compound, space group, system, functional, remark, result, measured
Al4Te2SeS, P3m1, +2% uniaxial strain along [1-100], GLLB-SC, -, electron effective mass m* 0.43 m0, -
beta-quartz SiO2, -, -, optB88-vdW, -, calculated minimum direct energy gap 5.711 eV, "SiO2 (P42/mnm): optical gap = 8.75 eV (single crystal, 290 K, optical absorption threshold)"
TaTiN2, Imm2, Imm2 order with 75% unlike pairs, DFT-LDA, -, "near-Fermi-level density of states (DOS, window half-width ≈ 0.4 eV) 0.578 states/eV per atom", -
SnZn2CdO4, Pm, -, DFT (PBEsol), -, "⟨dNN⟩ (Sn site, 4-fold coordination) 2.161 angstrom", -
Mg3PCl3, Pm-3m, -, PET-OMat-S (machine-learned potential), -, lowest optical phonon frequency at Γ (imaginary shown as negative) 86.84 cm^-1, -
CaMg2Sb2, P-3m1, "biaxial ε∥ = +0.75%, (0001) plane", HSE06@PBE, -, calculated band gap Eg 1.24 eV, -
VSe2, -, two-dimensional structure, rSCAN, -, ionization potential 5.96 eV, -
Li6O2ClBr, P4/mmm, +2% biaxial strain in the (001) plane, DFT (r2SCAN), doubtful, directionally averaged hole effective mass (harmonic mean) 1.206 m0, -